Calculated properties

1T-HfS2, 2 GPa
functional: MN12-SX
theoretical bandgap: 1.8 eV
measured: HfS2 (P-3m1) at ambient pressure: band gap 1.7 eV

ordered GaAs0.8Sb0.2 in Imm2, orthorhombic, in the Al5As4Sb lattice
functional: hybrid DFT (HSE06)
theoretical bandgap: 0.8 eV

AlInN4Sc2 in Cmmm, orthorhombic
functional: sX-LDA
theoretical bandgap: 1.9 eV

AlAsGaN in P3m1, trigonal, 6 GPa
functional: r2SCAN+D3(BJ)-ATM
theoretical bandgap: 0.0 eV